DFT results

Crystal, Symmetry, Method, Remark, Result, experimental value
AgTe(001) surface, Pbca, r2SCAN+rVV10, -, surface formation energy 0.33 J/m^2, -
ErScZr₂Ru₄, P4mm, r2SCAN, -, compression modulus 167 GPa, -
yttrium oxide fluoride, P2₁/m, evGW0, -, computed band-gap energy 7.76 eV, YOF (R-3m): band gap 7.2 eV (powder)
CuMnPt₂O₇, P1̄, r2SCAN+U, the magnetic order is undecided, maximum on-site magnetic moment 2.64 Bohr magnetons; net magnetization 0.20 T; energy advantage of parallel spin alignment over the best alternative arrangement -17 meV per magnetic atom, -